{"formula": "Zr2ZnAgIn2", "sg": "P-6m2", "xc": "r²SCAN", "cell volume per atom [Å³ per atom]": 20.0}
{"formula": "CaLaNi2Si4", "sg": "Amm2", "case": "at 4 GPa", "xc": "PET-MAD-S 1.6 (machine-learned potential)", "cell volume per atom [Å³ per atom]": 16.6}
{"formula": "Pt₃Si₂", "sg": "Cmcm", "xc": "HISS", "cell volume per atom [Å³ per atom]": 14.7}
{"formula": "Sr2Cu", "sg": "Pnnm", "xc": "vdW-DF-C09", "cell volume per atom [Å³ per atom]": 37.2}
{"formula": "LuTiAl6", "sg": "P4/mmm", "xc": "GGA-PBEsol", "cell volume per atom [Å³ per atom]": 16.6}
{"formula": "SnAu", "sg": "Pnma", "expt.": "SnAu (P63/mmc): volume 22.35 Å³/atom (diffraction)", "xc": "HISS", "cell volume per atom [Å³ per atom]": 21.5}
{"formula": "β-mercuric sulfide", "expt.": "volume 25.05 Å³/atom (diffraction)", "xc": "GGA-PBEsol", "cell volume per atom [Å³ per atom]": 25.4}
{"formula": "Sr2N2Cl", "sg": "C2/c", "case": "-3% biaxial strain in the (001) plane", "xc": "HSE", "cell volume per atom [Å³ per atom]": 19.1}
{"formula": "Os₃Ta", "sg": "Pm-3m", "xc": "PET-OMat-S (machine-learned potential)", "cell volume per atom [Å³ per atom]": 15.2}
{"formula": "YBr2Cl", "sg": "P1", "xc": "HSE06+D3(BJ)", "cell volume per atom [Å³ per atom]": 31.9}
{"formula": "YbCo2", "sg": "Fd-3m", "case": "+2% biaxial strain in the (001) plane", "expt.": "unstrained YbCo2 (Fd-3m): volume 15.04 Å³/atom (diffraction)", "xc": "GGA-PBEsol", "cell volume per atom [Å³ per atom]": 14.5}
{"formula": "LuH₂S₂Cl", "sg": "P2₁/m", "xc": "AM05", "cell volume per atom [Å³ per atom]": 17.5}